First-principles data

ordered Cd$_{0.5}$Zn$_{0.5}$S$_{0.2}$Te$_{0.8}$ in No. 8, (100) plane strained biaxially by -1% by Stillinger-Weber (force field) -> V/N 28.8 Å3/atom
alpha-WO$_{3}$ in No. 129, (001) plane strained biaxially by +1.5% by PBEsol -> V/N 14.2 Å3/atom; vs experiment: unstrained WO3 (P4/nmm): volume 13.83 Å³/atom (diffraction)
PtNiAl3 in P3m1, at 4 GPa by r2SCAN -> volumetric change -2.433 %
Cs2SnPbCl3Br3 in Pm by PBE -> V/N 38.5 Å3/atom
HfTi3Nb2N6 in P3m1, at 4 GPa by r2SCAN -> V/N 10.1 Å3/atom
ordered Ge$_{2.5}$Si$_{0.5}$N$_{4}$ in No. 82 by PBEsol -> computed E$_{gap}$ 1.95 eV
Ag$_{2}$NiSn intermetallic in No. 59, 10 GPa by PBEsol -> N(E) within ~0.2 eV of E$_{F}$ 0.384 states/eV per atom
ordered TiSi$_{0.5}$Ge$_{0.5}$ in No. 12, shear strain of +5.4% between the [001] and [010] directions by r2SCAN -> N(E) within ~0.2 eV of E$_{F}$ 0.527 states/eV per atom, E(ε) − E(0) 7.679 meV per atom, τ$_{shear}$ 3.023 GPa